Computed values

With DFT (PBE), we obtain for La2GaAlO6 (P4/mmm) a lattice parameter along the a axis of 3.864 Å, a lattice parameter c of 7.729 Å, a calculated density of 6.771 g/cm³ and a mean nearest-neighbour distance of 2.071 Å.

Calculations on orthorhombic PtSi (Pnma) (at 12 GPa) with DFT (PBEsol) yield a lattice parameter along the a axis of 5.482 Å, a b-axis length of 3.537 Å, a lattice parameter c of 5.823 Å, a calculated density of 13.13 g/cm³, a mean nearest-neighbour distance of 2.404 Å and a shortest Si–neighbor distance in the first coordination shell of 2.404 Å. In experiments on PtSi (orthorhombic, Pnma) at ambient pressure, the density is 12.4 g/cm³ (298 K). In experiments on PtSi (Pnma), a = 5.577, b = 3.587, c = 5.916 Å (diffraction, on the paper's own axes).

With DFT (PBEsol), we obtain for GaN6Sc4Y (P4mm) a lattice parameter along the a axis of 3.189 Å, a lattice parameter c of 13.68 Å, a calculated density of 5.043 g/cm³, a mean nearest-neighbour distance of 2.156 Å, a shortest Ga–neighbor distance in the first coordination shell of 2.027 Å and a maximum distance from Ga to its first-shell neighbors of 2.258 Å.

With r2SCAN meta-GGA, we obtain for Ge2Mo (Pnma) (+1% uniaxial strain along [001]) a lattice parameter along the a axis of 6.339 Å, a b-axis length of 3.452 Å, a lattice parameter c of 8.664 Å, a calculated density of 8.450 g/cm³, a mean nearest-neighbour distance of 2.598 Å and a shortest Ge–neighbor distance in the first coordination shell of 2.539 Å. As measured, Ge2Mo (Pnma) has a = 6.343, b = 3.451, c = 8.582 Å (diffraction, on the paper's own axes). As measured, unstrained Ge2Mo (β, MoSi2 type, I4/mmm) has a density of 8.91 g/cm³ (calculated from X-ray cell).

With r2SCAN meta-GGA, we obtain for GeO2 (P63/mmc) a lattice parameter along the a axis of 5.606 Å, a lattice parameter c of 9.157 Å, a calculated density of 2.789 g/cm³, a mean nearest-neighbour distance of 1.716 Å and a smallest separation between any germanium atom and another atom of 1.716 Å. Experimentally, GeO2 (rutile, P42/mnm) has a density of 6.28 g/cm³ (298 K).

Calculations on Cr3Si4Ta (R3) (+2% uniaxial strain along [0001]) with DFT (PBEsol) yield a lattice parameter along the a axis of 6.531 Å, a lattice parameter c of 8.404 Å, a calculated density of 7.210 g/cm³, a mean nearest-neighbour distance of 2.344 Å, a shortest Si–neighbor distance in the first coordination shell of 2.298 Å and a maximum distance from Si to its first-shell neighbors of 3.063 Å.

Calculations on SnGe3O8 (C2/m) with DFT-LDA yield a lattice parameter along the a axis of 8.891 Å, a b-axis length of 5.915 Å, a lattice parameter c of 4.485 Å, a calculated density of 6.542 g/cm³, a mean nearest-neighbour distance of 1.895 Å and a lattice angle β of the conventional cell of 90.70 deg.

Calculations on ordered PbS0.5Te0.5 (Pmm2) (+1.5% biaxial strain in the (100) plane) with r2SCAN meta-GGA yield a lattice parameter along the a axis of 4.367 Å, a b-axis length of 6.376 Å, a lattice parameter c of 4.677 Å, a calculated density of 7.319 g/cm³, a mean nearest-neighbour distance of 2.978 Å and a shortest S–neighbor distance in the first coordination shell of 2.823 Å.

Calculations on HfSSe3Zr (P3m1) with PBE+D3(BJ) yield a lattice parameter along the a axis of 3.699 Å, a lattice parameter c of 11.96 Å, a calculated density of 6.311 g/cm³ and a mean nearest-neighbour distance of 2.632 Å.

With r2SCAN+D3(BJ), we obtain for Hf2S3Se3Zr (P3m1) (-1.5% biaxial strain in the (0001) plane) a lattice parameter along the a axis of 3.640 Å, a lattice parameter c of 18.20 Å, a calculated density of 6.212 g/cm³, a mean nearest-neighbour distance of 2.589 Å, a shortest Hf–neighbor distance in the first coordination shell of 2.526 Å and a maximum distance from Hf to its first-shell neighbors of 2.652 Å.

Calculations on ordered Ge1.5Si1.5N4 (R3) with DFT (PBEsol) yield a lattice parameter along the a axis of 9.373 Å, a lattice parameter c of 5.755 Å, a calculated density of 4.712 g/cm³, a mean nearest-neighbour distance of 1.765 Å, a shortest Ge–neighbor distance in the first coordination shell of 1.811 Å and a maximum distance from Ge to its first-shell neighbors of 1.857 Å.

With DFT (PBEsol), we obtain for O2Si (P1) (+0.5% biaxial strain in the (001) plane) a lattice parameter along the a axis of 4.974 Å, a b-axis length of 7.167 Å, a lattice parameter c of 7.104 Å, a calculated density of 1.905 g/cm³, a mean nearest-neighbour distance of 1.631 Å and a shortest Si–neighbor distance in the first coordination shell of 1.620 Å. In the lab, unstrained O2Si (α-tridymite, triclinic (pseudo-orthorhombic), P1) shows a density of 2.281 g/cm³.

With DFT (PBE), we obtain for MnFePt2Ni4 (Pmm2) a lattice parameter along the a axis of 3.678 Å, a b-axis length of 3.725 Å, a lattice parameter c of 7.363 Å, a calculated density of 12.11 g/cm³ and a mean nearest-neighbour distance of 2.540 Å.

With DFT (PBEsol), we obtain for BaC2Cl2N2PbS2 (Pm) (-2.4% uniaxial strain along [010]) a lattice parameter along the a axis of 5.744 Å, a b-axis length of 4.318 Å, a lattice parameter c of 8.717 Å, a calculated density of 4.139 g/cm³, a mean nearest-neighbour distance of 1.950 Å and a shortest S–neighbor distance in the first coordination shell of 1.621 Å.

With DFT (PBE), we obtain for Bi2Sc3W3 (Amm2) (at 2 GPa) a lattice parameter along the a axis of 4.975 Å, a b-axis length of 6.632 Å, a lattice parameter c of 10.08 Å, a calculated density of 11.03 g/cm³ and a mean nearest-neighbour distance of 2.740 Å.

Calculations on Ta2O5 (I4/mmm) with DFT (PBE) yield a lattice parameter along the a axis of 5.292 Å, a lattice parameter c of 9.628 Å, a calculated density of 5.443 g/cm³, a mean nearest-neighbour distance of 1.922 Å and a smallest separation between any tantalum atom and another atom of 1.899 Å. In experiments on Ta2O5 (phase not stated), the density is 7.8 g/cm³.

With DFT (PBE), we obtain for AgIn (P-6m2) (+2.25% uniaxial strain along [11-20]) a lattice parameter along the a axis of 3.227 Å, a lattice parameter c of 4.681 Å, a calculated density of 8.597 g/cm³, a mean nearest-neighbour distance of 2.991 Å, a shortest Ag–neighbor distance in the first coordination shell of 2.991 Å and a maximum distance from Ag to its first-shell neighbors of 3.321 Å.

Calculations on DyNi9Ge4 (I4/mcm) with DFT (PBE) yield a lattice parameter along the a axis of 7.911 Å and a lattice parameter c of 11.73 Å.

Calculations on Mo3S5Se3W (P3m1) with PBE+D3(BJ) yield a lattice parameter along the a axis of 3.196 Å, a lattice parameter c of 24.65 Å, a calculated density of 6.619 g/cm³, a mean nearest-neighbour distance of 2.434 Å, a shortest Mo–neighbor distance in the first coordination shell of 2.400 Å and a maximum distance from Mo to its first-shell neighbors of 2.522 Å.

With DFT (PBEsol), we obtain for Mn2GeMoO7 (Cm) a lattice parameter along the a axis of 6.526 Å, a b-axis length of 8.727 Å, a lattice parameter c of 5.077 Å, a calculated density of 4.593 g/cm³, a mean nearest-neighbour distance of 1.824 Å and a lattice angle β of the conventional cell of 102.5 deg.

With DFT (PBE), we obtain for ordered Ge2.5Si0.5N4 (R-3m) (+1.5% biaxial strain in the (11-20) plane) a lattice parameter along the a axis of 5.884 Å, a lattice parameter c of 14.46 Å, a calculated density of 5.840 g/cm³, a mean nearest-neighbour distance of 1.947 Å, a shortest Si–neighbor distance in the first coordination shell of 1.947 Å and a maximum distance from Si to its first-shell neighbors of 1.958 Å.

With DFT (PBEsol), we obtain for LuO3Y (P3m1) (-0.5% uniaxial strain along [11-20]) a lattice parameter along the a axis of 3.600 Å, a lattice parameter c of 5.747 Å, a calculated density of 8.064 g/cm³, a mean nearest-neighbour distance of 2.225 Å, a shortest Lu–neighbor distance in the first coordination shell of 2.140 Å and an average Poisson strain of 0.229 %.

Calculations on AgSb2Au (Cmmm) (at 3 GPa) with DFT-LDA yield a lattice parameter along the a axis of 3.054 Å, a b-axis length of 5.535 Å, a lattice parameter c of 9.854 Å, a calculated density of 10.93 g/cm³, a mean nearest-neighbour distance of 2.893 Å and a shortest Au–neighbor distance in the first coordination shell of 2.888 Å.

With DFT (PBEsol), we obtain for Ge7Ni7PtSi (Cm) a lattice parameter along the a axis of 11.53 Å, a b-axis length of 6.908 Å, a lattice parameter c of 5.366 Å, a calculated density of 8.877 g/cm³, a mean nearest-neighbour distance of 2.332 Å and a lattice angle β of the conventional cell of 90.08 deg.

With DFT (PBE), we obtain for HfW2MoN4 (P3m1) a lattice parameter along the a axis of 2.899 Å, a lattice parameter c of 11.62 Å, a calculated density of 13.70 g/cm³, a mean nearest-neighbour distance of 2.197 Å, a shortest Hf–neighbor distance in the first coordination shell of 2.264 Å and a maximum distance from Hf to its first-shell neighbors of 2.280 Å.

With DFT (PBE), we obtain for ordered Ge0.625Si0.375 (P3m1) (at 0.5 GPa) a lattice parameter along the a axis of 3.976 Å, a lattice parameter c of 13.06 Å, a calculated density of 4.156 g/cm³, a mean nearest-neighbour distance of 2.428 Å, a shortest Ge–neighbor distance in the first coordination shell of 2.413 Å and a maximum distance from Ge to its first-shell neighbors of 2.486 Å.

With DFT (PBE), we obtain for Mo9Os4Co2 (Cmm2) a lattice parameter along the a axis of 13.38 Å, a b-axis length of 13.45 Å and a lattice parameter c of 4.933 Å.

Calculations on ordered WS1.5Te0.5 (Pmc21) with PBE+D3(BJ) yield a lattice parameter along the a axis of 3.239 Å, a b-axis length of 5.569 Å, a lattice parameter c of 12.80 Å, a calculated density of 8.506 g/cm³, a mean nearest-neighbour distance of 2.458 Å and a shortest S–neighbor distance in the first coordination shell of 2.401 Å.

Calculations on delafossite CoO2Pd (R-3m) (-1.5% uniaxial strain along [11-20]) with DFT (PBEsol) yield a lattice parameter along the a axis of 2.813 Å, a lattice parameter c of 17.67 Å, a calculated density of 8.201 g/cm³, a mean nearest-neighbour distance of 1.904 Å, a shortest O–neighbor distance in the first coordination shell of 1.878 Å and a maximum distance from O to its first-shell neighbors of 1.982 Å. Experimentally, unstrained CoO2Pd (delafossite 3R, R-3m) has a = 2.831, c = 17.746 Å (hexagonal setting, powder X-ray diffraction).

With DFT (PBE), we obtain for GeHfS6Si (P2) a lattice parameter along the a axis of 6.534 Å, a b-axis length of 7.481 Å, a lattice parameter c of 6.775 Å, a calculated density of 2.665 g/cm³, a mean nearest-neighbour distance of 2.198 Å and a lattice angle β of the conventional cell of 117.5 deg.

Calculations on D022 Ni3V (at 1.5 GPa) with DFT (PBEsol) yield a lattice parameter along the a axis of 3.473 Å, a lattice parameter c of 7.095 Å, a calculated density of 8.812 g/cm³, a mean nearest-neighbour distance of 2.456 Å, a shortest Ni–neighbor distance in the first coordination shell of 2.456 Å and a maximum distance from Ni to its first-shell neighbors of 2.482 Å. Experimentally, Ni3V (D022, I4/mmm) at ambient pressure has a = 3.542, c = 7.173 Å.

Calculations on As3GaIn3Sb (Amm2) with DFT (PBEsol) yield a lattice parameter along the a axis of 4.310 Å, a b-axis length of 8.629 Å, a lattice parameter c of 12.20 Å, a calculated density of 5.566 g/cm³ and a mean nearest-neighbour distance of 2.603 Å.